| formula | symmetry | case | theory | result | measured |
|---|---|---|---|---|---|
| RuCu2O2F4 | C2/m | on the lattice of RuAg2O2F4 | HSE | calculated minimum direct band gap 1.401 eV; median optical transition energy E_med 2.150 eV | - |
| NaKIn2O2 | Cm | - | r²SCAN | calculated minimum direct band gap 0.941 eV | - |
| ε-FeSi | P213 | - | HSEsol | calculated minimum direct band gap 1.450 eV; median optical transition energy E_med 3.721 eV | smallest direct gap = 0.07 eV (cubic FeSi (B20), single crystal, 7 K, spectroscopic ellipsometry) |
| tetragonal In3AlAs2Sb2 | P-4m2 | - | HSE | calculated minimum direct band gap 0.549 eV | - |
| chalcopyrite CdSiAs2 | - | - | HSE | calculated minimum direct band gap 1.459 eV; median optical transition energy E_med 4.239 eV | band gap = 1.55 eV (chalcopyrite) |
| monoclinic Ca2WSeO8 | P2/c | - | HSE | calculated minimum direct band gap 5.847 eV | - |
| corundum-type In2O3 | - | shear strain of +4.5% between the [1-100] and [11-20] directions | BLYP | calculated minimum direct band gap 0.606 eV | unstrained In2O3 (cubic, Ia-3): band gap = 2.8 eV (direct) |
| tetragonal lutetium scandium rhodium telluride LuScRh2Te2 | P-4m2 | - | SCAN0 | calculated minimum direct band gap 1.294 eV | - |